Simulation summary

TlSbO₃ [No. 163] was studied in r2SCAN+rVV10, where its volume equals 17.2 Å³/atom. In the lab, TlSbO3 (P6322) shows a volume of 17.40 Å³/atom (diffraction).
SbTeCl [No. 186] was studied in r2SCAN+rVV10, where its volume equals 31.2 Å³/atom.
Within r²SCAN, TiTlCsO₃ [No. 63] is found to have a volume of 20.2 Å³/atom.
Bi₂Ge₂S₅ [No. 164] was studied in GGA-PBE, where its volume equals 25.5 Å³/atom.
Within r²SCAN, Rh₂CaGe₂ [No. 139] is found to have a volume of 17.9 Å³/atom.
NaMnCrO4 [P4122] was studied in r2SCAN+U, where its volume equals 10.9 Å³/atom.
HoPdSi [Pnma] was studied in GGA-PBE, where its volume equals 18.7 Å³/atom.
PtBe₂Rb₂Se₄ [No. 36] (non-spin-polarized) was studied in r2SCAN+rVV10, where its volume equals 23.9 Å³/atom.
Within GGA-PBE, IrV [No. 51] is found to have a volume of 13.9 Å³/atom. As measured, IrV (P4/mmm) has a volume of 13.79 Å³/atom (diffraction).
Pd3Ga2 [Pnma] was studied in GGA-PBE, where its volume equals 15.2 Å³/atom.
Ba₂NH (barium hydride nitride) [No. 164] was studied in r2SCAN+rVV10, where its volume equals 22.5 Å³/atom. Measurements on Ba2NH (R-3m) find a volume of 23.97 Å³/atom (293 K, diffraction).
Within r2SCAN+U, NiSrSi₂O₆ [No. 15] is found to have a volume of 11.5 Å³/atom.